Simulation summary

Q: What does PBE give for a sheet of CuBrCl (remark: doubtful)?
A: The WF is 6.38 eV.

Task: estimate the MACE-MPA-0 (machine-learned potential) result for L12 NiAu3 (space group Pm-3m) (+3% uniaxial strain along [110]).
Answer: E_strain 3.539 meV atom⁻¹ and uniaxial tensile stress (negative in compression) 2.068 GPa

Task: estimate the r²SCAN result for Ba2ZrSnO6 (space group Fm-3m) (+1.2% shear strain between [001] and [110]).
Answer: E_strain 0.624 meV atom⁻¹ and shearing stress (τ) 1.155 GPa

Task: estimate the PBEsol result for Al2Hf4CN (space group P-3m1) (+1.5% biaxial strain in the (0001) plane).
Answer: near-Fermi-level density of states (DOS, window half-width ≈ 0.2 eV) 0.347 states/eV per atom, E_strain 5.995 meV atom⁻¹ and avg. in-plane stress (+ = tension) 4.023 GPa

Q: What does MS2 give for ReZnBa2O6 (space group Fm-3m)?
A: The magnetization M is 0.10 Bohr magnetons per atom.
Measurements on ReZnBa2O6 (Fm-3m) find a net moment of 0.024 μB/atom (roughly, the net moment of a canted ferromagnet, at 2 K, by SQUID magnetometry, on a polycrystal).

Q: What does PBEsol give for Al2InAsP2 (space group Cm)?
A: The average of the 4 shortest interatomic distances from the P site is 2.436 Å.

Task: estimate the rSCAN result for Pb2Al2MnRe (space group P-4m2).
Answer: near-Fermi-level density of states (DOS, window half-width ≈ 0.2 eV) 0.291 states/eV per atom, spin polarisation in the vicinity of the Fermi level -24.50 % and max. atomic spin moment ms 3.293 Bohr magnetons

Task: estimate the r²SCAN result for YTlS2 (space group R-3m).
Answer: calculated density 5.660 g/cm³, mean NN distance 2.877 Å, a 4.018 Å, c lattice constant 22.50 Å and average of the 6 shortest interatomic distances from the Y site 2.756 Å
Experimentally, it has a = 4.04, c = 22.47 Å (alpha-NaFeO2 type).